First-principles data

HSE06+D3(BJ) run on C12H6N2O2S2 [P21/c] (remark: doubtful) finished: conduction-band effective mass = 2.65 m_0
GGA-PBEsol run on PbGeSi4N8 [I-4], +1.5% shear strain between [100] and [001] (remark: doubtful) finished: hole conductivity effective mass (directional harmonic mean) = 1.410 m_0
MACE-MPA-0 (machine-learned potential) run on intermetallic LaCo2Zn2 [I4/mmm] finished: C44 = 32.28 GPa, Poisson's ratio (Voigt–Reuss–Hill average) = 0.351, vL (polycrystal) = 4.083 km s⁻¹, isotropic aggregate VS = 1.957 km s⁻¹, elastic Debye temperature θD = 252.8 K
r²SCAN run on C2HgN2Te2 [Cmce] finished: density of states N(E) averaged over approximately EF ± 0.4 eV = 0.344 states/eV per atom
HSE run on intermetallic Pt2PdMn3 [P3m1], spins ferromagnetic finished: theoretical Eg = 0.00 eV
PET-OMAD-S (machine-learned potential) run on Be2Hg3Se4Te [Imm2] (remark: without LO-TO splitting) finished: top zone-centre optical mode = 486 1/cm
r2SCAN+D3(BJ) run on Pt2TaS2Se4 [P3m1], -1% uniaxial strain along [11-20] finished: density of states N(E) averaged over approximately EF ± 0.2 eV = 0.256 states/eV per atom, strain energy per atom = 0.826 meV atom⁻¹, uniaxial stress (+ tensile, − compressive) = -1.243 GPa
PBEsol+DMFT run on intermetallic Mn3Fe2Co [Cm] finished: largest screened d-shell local moment in the paramagnetic phase = 1.666 Bohr magnetons, largest instantaneous d-shell magnetic moment = 2.544 Bohr magnetons
MACE-MPA-0 (machine-learned potential) run on Ir4Pt6Ni2CuAu3 [P1] finished: lowest optical phonon frequency at Γ (imaginary shown as negative) = 50.33 1/cm
TASK run on potassium indium iodide KInI3 [R3] finished: conduction-band effective mass = 0.47 m_0
HSE run on 2H-CuYO2, -4.5% biaxial strain in the (0001) plane finished: volume per atom = 14.4 Å³/atom
GGA-PBEsol run on Mg2Sn2PAs3 [Amm2] finished: formation energy per atom = -0.21 eV per atom
GGA-PBEsol run on HfFeHg4 [F-43m] finished: magnetic moment = 0.33 μB per atom
r2SCAN+rVV10 run on 1T-chromium ditelluride finished: density ρ = 6.518 g/cm3, average distance from each atom to its closest neighbor = 2.700 Å, a-axis lattice constant = 3.834 Å, c-axis length = 6.148 Å, mean Cr-site bond distance (CN = 6) = 2.700 Å; vs observed: a = 3.788, c = 6.103 Å (powder X-ray diffraction)
r2SCAN+D3(BJ) run on hafnium tantalum tin selenide HfTaSnSe6 [P3m1] finished: density of states N(E) averaged over approximately EF ± 0.2 eV = 0.276 states/eV per atom
TM run on rhodium nickel phosphide RhNiP [P4/nmm] finished: volume per atom = 11.7 Å³/atom
r2SCAN+D3(BJ) run on C22H18B2 [P21/c], at 4 GPa finished: conduction-band effective mass = 1.42 m_0
DFT-LDA run on MgSiCl6 [R-3] finished: conduction-band effective mass = 0.61 m_0
r²SCAN run on Cd3Pb2SeTe4 [I4mm], at 3 GPa finished: relative change in volume ΔV/V0 = -5.466 %
HSE06+D3 run on alpha-vanadium pentoxide finished: theoretical Eg = 3.57 eV; vs observed: band gap = 2.24 eV (single crystal, semiconducting state)
GGA-PBEsol run on Eu2H3Cl [P-3m1], +2.4% biaxial strain in the (0001) plane, other dimensions held finished: magnetic moment = 2.33 μB per atom
MACE-MPA-0+D3(BJ) (machine-learned potential) run on ScAlO3 (scandium aluminate) [R-3c] (remark: doubtful: the cell is unstable against strain in DFT) finished: C11 = 197.3 GPa, C12 = 393.9 GPa, C13 = 95.40 GPa, C33 = 302.5 GPa, C44 = 94.17 GPa
HSE run on ZrNbMo2Cr4C4 [I4mm], at 7.5 GPa finished: volume per atom = 11.0 Å³/atom
DD-r2SCANH run on C18H14N2S4 [P21/c], +0.5% biaxial strain in the (100) plane finished: theoretical smallest valence-to-conduction band gap at the same k-point = 4.077 eV
HSE run on C6H18Cr2N12 [R-3], at 1 GPa (remark: doubtful) finished: hole conductivity effective mass (directional harmonic mean) = 5.204 m_0
RS-DDH run on rubidium potassium zinc telluride RbKZnTe [F-43m], on the lattice of RbKHgTe finished: theoretical smallest valence-to-conduction band gap at the same k-point = 2.468 eV
GGA-PBEsol run on Ti2Ag3 [Cmcm] finished: formation energy per atom = 0.02 eV per atom
r²SCAN run on Na2SiAsP [Ima2] finished: conduction-band effective mass = 0.66 m_0
HSE run on SrWO4 (strontium tungstate) [I41/amd] finished: volume per atom = 17.1 Å³/atom
PET-OMat-S (machine-learned potential) run on Nb3BC3 [Imm2] finished: formation energy per atom = -0.13 eV per atom
HSE run on intermetallic LaPd4Al3 [R-3m] finished: theoretical Eg = 0.00 eV
r²SCAN run on tantalum tin sulfide TaSn2S6 [C2/m] finished: theoretical Eg = 0.00 eV